Simulation summary

ZrPdNiSn in F-43m; DFT-HSE06; lowest optical phonon at the zone centre (negative if imaginary): 86.83 cm⁻¹
trigonal MgZn₅S₃Se₃ in #156; DFT-r2SCAN; mean electron effective mass: 0.17 m_e
Rb2InBiI6 in R-3, -1.2% biaxial strain in the (11-20) plane; PET-MAD-S 1.6 (machine-learned potential); energy relative to the unstrained cell: -2.093 meV/atom; mean in-plane stress, positive in tension: -0.132 GPa
LiBaSeH in P4/nmm; MACE-MPA-0 (machine-learned potential) (remark: without LO-TO splitting); highest zone-center phonon frequency: 685 cm-1
orthorhombic CrCu₃Te₂Se₂ in #35; DFT-HSE06; density of states within about 0.4 eV of the Fermi level: 0.359 states/eV per atom; spin polarisation near the Fermi level: 40.64 %; largest spin moment on one atom: 2.751 μB; energy of mixing from CrCu3Se4 and CrCu3Te4 in the P-43m structure: 1.131 meV/atom
TaReMoP3 in Cm; PET-MAD-S 1.6 (machine-learned potential); formation energy: -0.6 eV/atom
orthorhombic Cr₂Ir in #63, shear strain of +3.38% between the [100] and [010] directions; HISS (remark: doubtful: the cells may differ in a second way, such as a distortion that only some of them made, so their differences needn't come from the stated change); density of states within about 0.2 eV of the Fermi level: 0.437 states/eV per atom; energy relative to the unstrained cell: 2.515 meV/atom; shear stress: 5.035 GPa
tetragonal LaNi₂P₂ in #139; DFT-r2SCAN; volume: 15 Å³/atom; vs expt.: volume 15.47 Å³/atom (diffraction)
rhombohedral ZnAlPSe in #160; DFT-PBEsol; hole mass (harmonic mean over directions): 0.296 m_e; shear modulus (Hill average): 37.37 GPa; Young's modulus (Hill average): 96.27 GPa; elastic constant C11: 133.4 GPa; elastic constant C12: 50.79 GPa
WC-type NbN; HSE12; density of states within about 0.2 eV of the Fermi level: 0.024 states/eV per atom
monoclinic Ca₃V₂O₈ in #12; DFT-PBEsol; volume: 13 Å³/atom
SrAsPN4 in Cc; SCAN; theoretical smallest direct gap: 3.497 eV
orthorhombic KTlInBr₃ in #44; DFT-HSE06; theoretical band gap: 3.0 eV
tetragonal Mg₄IrCu₃ in #123; DFT (LDA); theoretical band gap: 0.0 eV
full-Heusler Co₂FeSi, +2.25% biaxial strain parallel to (001), zero out-of-plane strain; DFT-HSE06 (remark: without LO-TO splitting); highest zone-center phonon frequency: 298 cm-1
rhombohedral ScBiS₃ in #161, +1.6% [1-100] uniaxial strain; DFT-r2SCAN (remark: without LO-TO splitting); highest zone-center phonon frequency: 340 cm-1
TaGa in Cmcm; HSE12; density of states within about 0.2 eV of the Fermi level: 0.163 states/eV per atom; mean Fermi velocity: 5.723 10⁵ m/s
hexagonal Hf₃CN₂ in #189; PET-OMAD-S (machine-learned potential); shear modulus (Hill average): 103.4 GPa; Young's modulus (Hill average): 270.4 GPa; elastic constant C11: 429.0 GPa; elastic constant C12: 141.3 GPa; elastic constant C13: 89.57 GPa; elastic constant C33: 623.7 GPa
3R-TaSe2 in R3m; r2SCAN+D3(BJ); volume: 22 Å³/atom; vs expt.: TaSe2 (P63/mmc): volume 21.58 Å³/atom (diffraction)
rhombohedral Hf₃Nb₃Au₂ in #155; DFT-r2SCAN; formation energy: -0.3 eV/atom
TiPd2 in I4/mmm, -2% uniaxial strain along [001]; DFT-r2SCAN; volume: 15 Å³/atom
1T-TaS₂, +3.6% [11-20] uniaxial strain; DFT (LDA); density of states within about 0.2 eV of the Fermi level: 0.510 states/eV per atom; mean Fermi velocity: 5.291 10⁵ m/s; energy relative to the unstrained cell: 11.55 meV/atom; uniaxial stress, positive in tension: 5.541 GPa
orthorhombic Zr₃Nb₃Ir₂ in #25; DFT-r2SCAN; density: 10.63 g/cm³; mean distance to the nearest neighbour: 2.686 Å; lattice constant a: 5.223 Å; lattice constant b: 5.320 Å; lattice constant c: 5.267 Å; mean distance from the Zr site to its 14 nearest neighbours: 3.064 Å
rhombohedral La₄Mg₃Ga in #166, at 3 gigapascals; r2SCAN+SOC; density of states within about 0.2 eV of the Fermi level: 0.945 states/eV per atom